compound; symmetry; functional; remark; result; lab value
CaBiNiSbO6; Pc, monoclinic; HSE; -; "calculated E_g (direct) 4.21 eV; density ρ 7.19 g/cc; formation energy ΔE_cp relative to the most competing phases 43 meV per atom"; -
Li6ZnSi3Te2Se8; C2, monoclinic; HSE; -; "calculated E_g (direct) 3.13 eV; calculated SOC-corrected band gap 2.94 eV"; -
MgSi16As20; C2/m; HSE; -; calculated E_g (direct) 1.04 eV; -
Ge2SiO6; Ibam; HSE; -; "calculated E_g (direct) 5.98 eV; calculated SOC-corrected band gap 5.94 eV"; -
K2C3O3N3H; Cmcm; HSE; -; calculated E_g (direct) 5.91 eV; optical gap = 4.94 eV (UV absorption cut-off edge)
BiO(NO3); Pcca, orthorhombic; HSE; -; "calculated E_g (direct) 4.14 eV; calculated SOC-corrected band gap 3.45 eV"; -
Sc2Zr3N6; C2/m, monoclinic; HSE; -; "calculated E_g (direct) 2.06 eV; calculated SOC-corrected band gap 1.43 eV"; -
Co2Ge3TaO12; Cmm2; r2SCAN+U; -; calculated E_g (direct) 0.82 eV; -
Zr(TeO3)2; P21, monoclinic; HSE; -; calculated E_g (direct) 5.27 eV; -
ReTeS; F-43m, cubic; HSE; -; "calculated E_g (direct) 1.17 eV; calculated SOC-corrected band gap 0.46 eV"; -
Ra4TiO6; C2/m, monoclinic; HSE; -; calculated E_g (direct) 3.50 eV; -
Ba2ZrSe2S2; Pbam; HSE; -; "calculated E_g (direct) 2.20 eV; calculated SOC-corrected band gap 2.15 eV"; -
AgCuHgSiSe4; I-4; HSE; -; "calculated E_g (direct) 0.86 eV; calculated SOC-corrected band gap 0.79 eV"; -
Al4GeO8; C2/m, monoclinic; HSE; -; "calculated E_g (direct) 6.05 eV; density ρ 4.00 g/cc; formation energy ΔE_cp relative to the most competing phases 13 meV per atom"; Al4GeO8 (phase not stated): density = 3.63 g/cm³
Na2Cu(SO4)2; P-1, triclinic; r2SCAN+U+rVV10; -; calculated E_g (direct) 2.68 eV; -
AgCdAlTe3; Cm; HSE; -; "calculated E_g (direct) 1.34 eV; calculated SOC-corrected band gap 1.21 eV"; -
Aurivillius-phase BaBi4Ti4O15; Cmc21, orthorhombic; HSE; -; calculated E_g (direct) 4.11 eV; optical gap = 3.2 eV (orthorhombic Aurivillius, direct, UV-vis absorption)
K5CuSb2; R-3m, rhombohedral; HSE; -; "calculated E_g (direct) 1.66 eV; calculated SOC-corrected band gap 1.34 eV"; -
RbBa2PO3NF; P21/c, monoclinic; HSE; -; "calculated E_g (direct) 4.82 eV; calculated SOC-corrected band gap 4.82 eV"; -
BeAl4B2O10; P-1, triclinic; HSE; -; calculated E_g (direct) 8.04 eV; -
BiSbO2S; P21/m, monoclinic; r2SCAN+D4; -; calculated E_g (direct) 1.97 eV; -
Ba3Ta6Si4O26; P-62m; HSE; -; "calculated E_g (direct) 4.65 eV; calculated SOC-corrected band gap 4.63 eV"; -
InAl3P4; P63mc; HSE; -; "calculated E_g (direct) 2.31 eV; calculated SOC-corrected band gap 2.28 eV"; -
MgSeO3·3H2O; P213; HSE; -; calculated E_g (direct) 6.59 eV; -
CsLi2NdAs2; P-3m1, trigonal; HSE; 4f levels left out; "calculated E_g (direct) 1.38 eV; calculated SOC-corrected band gap 1.12 eV"; -
CaMg2Te3; P63/mmc; HSE; -; calculated E_g (direct) 2.84 eV; -
HfS2; P-3m1, trigonal; HSE; -; "calculated E_g (direct) 2.87 eV; calculated SOC-corrected band gap 2.00 eV"; band gap = 2.0 eV (indirect)
Y3SbO7; Cmcm; HSE; -; calculated E_g (direct) 5.09 eV; -
NiSbAsO6; P312, trigonal; HSE; -; "calculated E_g (direct) 4.53 eV; density ρ 6.12 g/cc; formation energy ΔE_cp relative to the most competing phases 70 meV per atom"; -
NbW2Se2S3Cl; Pm, monoclinic; HSE06+D3; -; "calculated E_g (direct) 1.48 eV; calculated SOC-corrected band gap 0.99 eV; density ρ 7.70 g/cc; formation energy ΔE_cp relative to the most competing phases 29 meV per atom"; -
Ba24Ir(BO3)8P7; P3m1; HSE; -; "calculated E_g (direct) 1.92 eV; calculated SOC-corrected band gap 1.65 eV"; -
Mg4Zn3O7; P63, hexagonal; HSE; -; calculated E_g (direct) 4.00 eV; -